Computed values

DFT-PBEsol run on Al1 B3 N4 (P-4m2), +3% uniaxial strain along [110], other dimensions held finished: calculated minimum direct energy gap = 3.137 eV
DFT-HSE06 run on tetragonal BaO2 (I4/mmm), +1.5% uniaxial strain along [110] finished: lattice parameter a = 3.824 Å, crystallographic density D_x = 5.624 g/cc, mean NN distance = 1.874 Å, smallest first-neighbour distance of oxygen = 1.468 Å, longest O–X distance (X = first-shell neighbor) = 1.468 Å, ⟨ε_⊥⟩ = -0.358 % [experimental value: unstrained BaO2 (I4/mmm): a = 3.78 Å (diffraction); unstrained BaO2 (tetragonal, I4/mmm): density 5.43 g/cm³]
DFT-PBEsol run on Ir3 Li3 Si1 Sn2 Ti3 (Imm2) (remark: doubtful) finished: harmonic mean of the directional hole effective masses = 0.842 m0
DFT (LDA) run on Ir2 Ni1 Pt1 (I-4m2) finished: DOS within ~0.2 eV of E_F = 1.130 states/eV per atom, average Fermi velocity = 3.505 10⁵ m/s
DFT-PBEsol run on Ag1 F4 Lu1 (P4/mmm) (remark: without LO-TO splitting) finished: ω_max(Γ) = 426 1/cm
DFT-r2SCAN run on Se1 Te2 Ti3 (R32), on the lattice of Zr3Te2Se finished: mean NN distance = 2.850 Å, average nearest-neighbor distance at the 6-coordinate Ti site = 2.874 Å
CHGNet 0.3.0 (machine-learned potential) run on monoclinic Cu2SiS3, -1.5% biaxial strain in the (001) plane finished: cell volume per atom = 18 Å³/atom
DFT-PBEsol run on In1 Ni1 Pd1 Sn1 (F-43m) finished: cell volume per atom = 16 Å³/atom
PBEsol+SOC run on As1 Cu1 In2 Se2 (I-4m2), -1.5% biaxial strain in the (001) plane finished: calculated E_gap = 0.0 eV
DFT-HSE06 run on Al1 In1 Sb2 (R3m), -0.8% uniaxial strain along [11-20] finished: ⟨ε_⊥⟩ = 0.199 %
optB88-vdW run on Nb1 Se1 Sn1 Te3 (P3m1) finished: DOS within ~0.2 eV of E_F = 0.840 states/eV per atom
DFT-r2SCAN run on CaGeF6 (R-3) (remark: doubtful: two programs disagree under PBEsol) finished: lattice parameter a = 5.294 Å [experimental value: a = 5.41, c = 13.983 Å (powder X-ray diffraction)]